Calculated properties

formula & space group & case & functional & theoretical band gap [eV] & experiment \\
\hline
Cr2TeO6 & - & film with its surfaces parallel to the (001) planes, about 9 Å thick & HSE06 & 2.7 & - \\
SrCu2SiS4 (1 0 0) surface & I-42m & 9.2 Å film & HSE06 & 2.5 & bulk SrCu2SiS4 (P3121): band gap 3.04 eV (powder, 295 K, diffuse reflectance) \\
BaMgAu & - & film with its surfaces parallel to the (101) planes, about 12 Å thick (on the ordered crystal's own axes) & PBEsol & 0.0 & - \\
TaCo & P2_1/m & - & r²SCAN & 0.0 & - \\